r2SCAN meta-GGA gives corundum (aluminum(III) oxide) a theoretical largest spacing between adjacent energy levels near the Fermi level of 7.182 eV and a theoretical HOMO-LUMO gap of 7.182 eV. When it is measured, the band gap is 8.8 eV.